La3SiBr3 (I4132): calculated and measured properties

### Volume
| source | value | notes |
|---|---|---|
| r²SCAN+rVV10 | 32.19 Å³/atom | calculated |
| r2SCAN | 33.07 Å³/atom | calculated |
| expt. | 32.08 Å³/atom | diffraction |